Simulation summary

YSeF (space group P4/nmm) by HSE → V/N 21.3 Å3/atom [experiment: YSeF (Pnma): volume 21.28 Å³/atom (diffraction)]
BaIn₄Ge₂Si (space group P4/mmm) by SG4 → DOS near EF (about ±0.2 eV) 0.442 states/eV per atom
SrCdOTe (space group P6₃mc) by r²SCAN → electron effective mass m* 0.22 mₑ
Rb3Cd2Cl7 (space group I4/mmm) by vdW-DF2 → lowest Γ-point phonon frequency excluding acoustic modes (imaginary reported as negative) 26.39 1/cm
ScInAl₂N₄ (space group R3m) by GGA-PBEsol → θD from elastic constants 766.2 K
Ba₃InO (space group Pm3̄m) by LDA → lowest Γ-point phonon frequency excluding acoustic modes (imaginary reported as negative) 31.77 1/cm
Ti₆Cd₂Cu (space group Fmmm) by PET-MAD-S 1.6 (machine-learned potential) (remark: without LO-TO splitting) → highest phonon wavenumber at q = 0 (without LO–TO splitting) 272 1/cm
NbW₂Ir₃ (space group P4/mmm) by HSE → calculated band gap 0.00 eV
TaRu (space group Pmmn), fixed MoRu cell by TM → DOS near EF (about ±0.2 eV) 1.176 states/eV per atom, ⟨vF⟩ 3.699 10⁵ m/s
Al₂Te₅ (space group I4/m) by GGA-PBEsol → lowest Γ-point phonon frequency excluding acoustic modes (imaginary reported as negative) 70.92 1/cm, orientation-averaged phonon thermal conductivity at 300 K 2.511 W/m-K, κL perpendicular to c at 300 K 2.261 W/m-K, κL along the c axis at 300 K 3.013 W/m-K, orientation-averaged phonon thermal conductivity at 300 K for isotopically pure material 2.558 W/m-K
Ga3AlN3P (space group R3m) by MACE-MPA-0 (machine-learned potential) → V/N 13.5 Å3/atom
alpha-lithium aluminium oxide by LDA → V/N 7.8 Å3/atom [experiment: LiAlO2 (P41212): volume 10.52 Å³/atom (diffraction)]
Cs₂PdF₆ (space group P3̄m1), under an applied pressure of 5 GPa by HSE → calculated band gap 4.32 eV
LaTlSe₂ (space group R3̄m) by r²SCAN → V/N 32.4 Å3/atom
Ra₃SrSe₄ (space group Cmmm) by r²SCAN → ε(0) 12.7
Ca₅VO₆ (space group C2/m), uniaxial strain ∥ [010]: -1% by HSE (remark: not the ground state) → d_max from V to its first coordination shell 2.277 Å, average transverse strain 0.228 %